Within PBE+D3(BJ), a substitutional bismuth impurity at the selenium site (site 2 of 3) in NbWSSe₃ [P3m1] (8.33% Bi doping) (remark: doubtful) is found to have a density of states within about 0.4 eV of the Fermi energy of 0.504 states/eV per atom.
silver selenide (AgSe₃) [Im-3m] was studied in GGA-PBEsol (remark: doubtful), where its density of states within about 0.4 eV of the Fermi energy equals 0.485 states/eV per atom.
Within GGA-PBE, a neutral selenium-site vacancy in a sheet of TiSSe (36 atoms per supercell) (remark: doubtful) is found to have a density of states within about 0.4 eV of the Fermi energy of 0.307 states/eV per atom and a DOS spin polarization near EF of 15.42 %.
Within GGA-PBEsol, a neutral H vacancy in δ-TiH2 [Fm-3m] (48-atom cell) is found to have a density of states within about 0.4 eV of the Fermi energy of 0.467 states/eV per atom.
Within LDA, HfNbW₄Zr₂Si₈ [Pm] is found to have a density of states within about 0.4 eV of the Fermi energy of 0.521 states/eV per atom.
A neutral zirconium-site vacancy in zirconium titanium carbide (ZrTiC₂) [R-3m] (28 atoms per supercell) was studied in GGA-PBE, where its density of states within about 0.4 eV of the Fermi energy equals 0.300 states/eV per atom.
Within optB88-vdW, a substitutional scandium impurity at the yttrium site in hexagonal Laves phase YOs₂ (8.33% Sc doping) is found to have a density of states within about 0.4 eV of the Fermi energy of 0.929 states/eV per atom.
Mo substituting for Ti in TiSi [Cmmm] (1 in 16) was studied in GGA-PBEsol, where its density of states within about 0.4 eV of the Fermi energy equals 0.610 states/eV per atom.
A substitutional hafnium impurity at the scandium site in intermetallic ScNi₂ [Fd-3m] (25% Hf doping) was studied in GGA-PBE (remark: doubtful: the average over energy may be far from the value at the Fermi level itself, and can even change the other way), where its density of states within about 0.4 eV of the Fermi energy equals 0.759 states/eV per atom.
A neutral aluminum-site vacancy in intermetallic IrPtAl₂ [P4/mmm] (32 atoms per supercell) was studied in GGA-PBE, where its density of states within about 0.4 eV of the Fermi energy equals 0.231 states/eV per atom.
A neutral P vacancy (4-fold site) in InBP2 [R3m] (28-atom cell) was studied in r²SCAN+rVV10, where its density of states within about 0.4 eV of the Fermi energy equals 0.122 states/eV per atom.
scandium ruthenium iridium phosphide (Sc₃RuIr₂P₃) [Amm2] was studied in GGA-PBE, where its density of states within about 0.4 eV of the Fermi energy equals 0.468 states/eV per atom.
Within r²SCAN, a neutral silicon self-interstitial in platinum palladium silicide (PtPdSi₂) [P2₁/m] (32 atoms per supercell) is found to have a density of states within about 0.4 eV of the Fermi energy of 0.285 states/eV per atom.
A neutral zirconium-site vacancy (3-fold site) in Zr₂S₃Te [P3m1] (24 atoms per supercell) was studied in PBE+D3(BJ) (remark: doubtful), where its density of states within about 0.4 eV of the Fermi energy equals 0.240 states/eV per atom.
A substitutional scandium impurity at the zirconium site in cubic Laves phase ZrW₂ (25% Sc doping) was studied in PW91, where its density of states within about 0.4 eV of the Fermi energy equals 0.603 states/eV per atom.
Sb substituting for Bi in rhombohedral Bi [R-3m] (12.5% Sb) was studied in LDA (remark: doubtful), where its density of states within about 0.4 eV of the Fermi energy equals 0.239 states/eV per atom.
L10 PdAu [P4/mmm] was studied in GGA-PBEsol (remark: doubtful), where its density of states within about 0.4 eV of the Fermi energy equals 0.718 states/eV per atom.
A neutral sulfur-on-molybdenum antisite (site 3 of 3) in molybdenum rhenium sulfide (Mo₃ReS₈) [Pmm2] (24 atoms per supercell) was studied in TPSS, where its density of states within about 0.4 eV of the Fermi energy equals 0.399 states/eV per atom.
Within GGA-PBE, body-centered cubic vanadium is found to have a density of states within about 0.4 eV of the Fermi energy of 1.601 states/eV per atom.
Within LDA, FeO [P42/mmc] (remark: not the ground state) is found to have a density of states within about 0.4 eV of the Fermi energy of 1.115 states/eV per atom, a DOS spin polarization near EF of -58.15 % and a largest local magnetic moment (spin contribution) of 2.323 Bohr magnetons. Experiment gives FeO (Fm-3m) an ordered moment of 4.03 μB (for Fe, for the composition Fe₀.₉₉O, at 8 K, by neutron diffraction, on a powder).
Within GGA-PBEsol, O substituting for C in Ti5C2N3 [C2/m] (1 in 6) is found to have a density of states within about 0.4 eV of the Fermi energy of 0.349 states/eV per atom.
Ti2Pd3 [Cmcm] was studied in GGA-PBE, where its density of states within about 0.4 eV of the Fermi energy equals 0.899 states/eV per atom.
Within PBE+D3, In2NAs [R3m] (under -2% of biaxial strain in the (0001) plane (on the ordered crystal's own axes)) is found to have a density of states within about 0.4 eV of the Fermi energy of 0.211 states/eV per atom.
Within AM05, cobalt monohydride [Fm-3m] is found to have a density of states within about 0.4 eV of the Fermi energy of 0.665 states/eV per atom, a DOS spin polarization near EF of -58.16 % and a largest local magnetic moment (spin contribution) of 1.183 Bohr magnetons. Experiment gives CoH (Fm-3m) an ordered moment of 1.3 μB (powder, for Co).